First-principles data

NbCo3Si5 (space group I-4m2)
functional: hybrid DFT (HSE06)
volume: 13.2 Å³/atom

Mn5CoNi (space group R3m), -1% biaxial strain in the (0001) plane
functional: DFT (PBEsol)
density of states within about 0.2 eV of the Fermi level: 1.413 states/eV per atom
energy relative to the unstrained cell: 4.104 meV/atom
mean in-plane stress, positive in tension: -6.734 GPa

dibarium stannate (space group Fddd)
functional: MACE-MPA-0 (machine-learned potential)
volume: 21.0 Å³/atom
measured: Ba2SnO4 (I4/mmm): volume 16.17 Å³/atom (diffraction)

LaScO2Se (space group Cmcm), uniaxial [100] strain of +1.2%
functional: AM05
theoretical smallest direct gap: 2.131 eV

Sc4AuAg2Al (space group R-3m)
functional: PET-OMAD-S (machine-learned potential)
lowest optical phonon at the zone centre (negative if imaginary): 47.03 cm⁻¹

Al8N2P4SbAs (space group Fmm2), +1.5% uniaxial strain along [001]
functional: hybrid DFT (HSE06)
theoretical smallest direct gap: 0.821 eV

ScCuAl4Ge2 (space group R-3m), sheared by +2.4% between the [0001] and [11-20] axes
functional: vdW-DF2
density of states within about 0.2 eV of the Fermi level: 0.210 states/eV per atom

Pd6AuCu (space group P4/mmm), uniaxial [001] strain of +1.2%
functional: DFT (LDA)
remark: doubtful
density of states within about 0.2 eV of the Fermi level: 1.061 states/eV per atom

CrPt2 (space group Immm)
functional: DFT (r2SCAN)
remark: not the ground state; doubtful
volume: 13.9 Å³/atom

Ca2MnI6 (space group P-31m)
functional: DFT (LDA)
remark: doubtful
mean electron effective mass: 2.34 m_e

Hf2Ta3N4 (space group P-3m1)
functional: DFT (PBEsol)
theoretical band gap: 0.00 eV

Au4Cu3 (space group I4/mmm)
functional: DFT (r2SCAN)
density of states within about 0.2 eV of the Fermi level: 0.283 states/eV per atom